Simulation summary

Calculations on nickel molybdenum oxide (Ni2Mo3O8) (space group No. 186) with RPBE yield a site-resolved spin magnetic moment of Ni of 1.51 μB. Experimentally, it has an ordered moment of 1.47 μB (hexagonal, polar honeycomb M2Mo3O8 type, single crystal, for Ni, 2 K, single-crystal neutron diffraction).

Calculations on CdCl2-type nickel(II) chloride with BLYP (remark: it relaxed far from the starting structure) yield a site-resolved spin magnetic moment of Ni of 1.49 μB. In experiments on it, the ordered moment is 2.11 μB (for Ni).